First-principles data

Crystal; Symmetry; Case; Method; Remark; Result; experimental value
RuPt; Pm3̄m; -; TM; -; atomic volume 15 Å3/atom; -
NaLiClI; Cc; -; WC; -; calculated E_g 3.9 eV; -
Hf₃S₂Se₃Te; P3m1; -2.4% equibiaxial strain in (0001), other strain components zero; rVV10; without LO-TO splitting; highest-frequency Γ mode without LO–TO splitting 303 cm⁻¹; -
Mg₂Cd₃S₅; R3m; +1.5% equibiaxial strain in (0001), other strain components zero; PBEsol; -; "lowest optical phonon frequency at Γ (imaginary shown as negative) 31.61 cm⁻¹; mean clamped-ion dielectric constant 5.351; static refractive index n(0) averaged over directions 2.313; refractive index difference n_e − n_o -0.039"; -
Co₃Cu; I4/mmm; -; HSE06; without LO-TO splitting; highest-frequency Γ mode without LO–TO splitting 257 cm⁻¹; -
CsRbK2Cd4As4; C2/m; +1.2% uniaxial strain along [001]; HSE06; -; calculated E_g 0.5 eV; -
SrCaI₂Br₂; P1̄; -; r2SCAN; without LO-TO splitting; highest-frequency Γ mode without LO–TO splitting 177 cm⁻¹; -
GaAlAs₂; P3m1; under biaxial strain of +0.5% in the (0001) plane; r2SCAN; -; perpendicular strain ε_⊥ along the (0001) normal -0.190 %; -
KLu2NbO6; C2/m; -; HSE06; -; calculated minimum vertical band gap 5.103 eV; -
Sr₂PtPd₃; R3̄m; -; HSE06; -; bulk elastic modulus 93 GPa; -
Mg₃Rh₂Ir; Cmmm; -; LDA; -; atomic volume 14 Å3/atom; -
Ir₆SiGe; I4̄2m; uniaxial ε_[001] = +2.25%, ε_⊥ = 0; PBEsol; -; "electronic DOS in a window of about ±0.2 eV centered on the Fermi energy 0.569 states/eV per atom; E_strain 11.01 meV/atom; tension-positive uniaxial stress 10.88 GPa"; -
SrAg₂GaGe; Imm2; -; HSE06; -; bulk elastic modulus 58 GPa; -
Cs2TaNbO6; R3m; -; r2SCAN; -; conduction-band effective mass 1.70 m_0; -
Cu₄Zr₂Se₅S; Cm; -; r2SCAN; doubtful; hole effective mass (harmonic mean over directions) 0.834 m_0; -
c-BP; -; -1.2% strain applied along the [001] axis; r2SCANh; -; "calculated minimum vertical band gap 4.104 eV; E_strain 1.875 meV/atom; tension-positive uniaxial stress -4.147 GPa"; BP (F-43m): smallest direct gap = 4.25 eV (film, photo- and electroreflectance)
body-centered cubic Ba; -; under biaxial strain of +1.5% in the (001) plane; LDA; -; "electronic DOS in a window of about ±0.2 eV centered on the Fermi energy 1.260 states/eV per atom; average Fermi velocity 3.982 10⁵ m/s; E_strain 1.056 meV/atom; average in-plane normal stress (+ tensile, − compressive) 0.194 GPa"; -
Cu3Au-type MnNi₃; -; +1% strain applied along the [001] axis; PET-OMat-S (machine-learned potential); -; lowest optical phonon frequency at Γ (imaginary shown as negative) 207.4 cm⁻¹; -
ZnIn₂S₂Se₂; P1; -; optB86b-vdW; doubtful: it includes the strain energy of another functional's geometry; enthalpy of formation -0.6 eV per atom; -
MgMoN₂; P6₃/mmc; -; QSGW; -; calculated E_g 1.4 eV; -
CdZn5S4Te2; P3m1; -; PET-MAD-S 1.6 (machine-learned potential); -; "lowest optical phonon frequency at Γ (imaginary shown as negative) 22.14 cm⁻¹; mean phonon thermal conductivity κ_ph at a temperature of 300 K 3.853 W/(m K); κ_L (⊥ c, 300 K) 4.682 W/(m K); lattice thermal conductivity in the c direction at 300 K 2.196 W/(m K); mean phonon thermal conductivity κ_ph at 300 K, excluding phonon-isotope scattering 3.943 W/(m K)"; -
InAl₄As₂P₃; R3m; -; MACE-MPA-0 (machine-learned potential); -; lowest optical phonon frequency at Γ (imaginary shown as negative) 49.74 cm⁻¹; -
CdHgZn₂Se₄; R3m; -; LDA; -; atomic volume 25 Å3/atom; -
AuCuSb; F4̄3m; -; RPA@r2SCAN; -; enthalpy of formation 0.1 eV per atom; -
Nb₄Co; I4/m; using the Nb₄Rh cell parameters; HSE06; -; lowest optical phonon frequency at Γ (imaginary shown as negative) 113.5 cm⁻¹; -
Ba₂SrS₃; P3̄m1; -; EV93; -; conduction-band effective mass 0.50 m_0; -
Zr₂GeAsTe₂; P4̄m2; -; r2SCAN+D3(BJ); -; "unit cell dimension a 3.889 Å; lattice parameter c 8.639 Å; crystal density 7.436 g cm⁻³; mean nearest-neighbour distance 2.860 Å"; -
YIn2AlN4; Pm; -; HSE06; -; calculated E_g 1.9 eV; -
ZnCdSn₃O₈; Cm; +1% strain applied along the [010] axis; PET-MAD-S 1.6 (machine-learned potential); -; "E_strain 0.900 meV/atom; tension-positive uniaxial stress 2.256 GPa"; -
GeTiO₄; Cc; under biaxial strain of -2% in the (100) plane; HSE12; without LO-TO splitting; highest-frequency Γ mode without LO–TO splitting 1057 cm⁻¹; -
Mg₄SeTe₃; Cmmm; -; mBEEF; -; calculated minimum vertical band gap 0.940 eV; -
PbZn3S4; P-43m; -; HSE06; -; calculated minimum vertical band gap 2.580 eV; -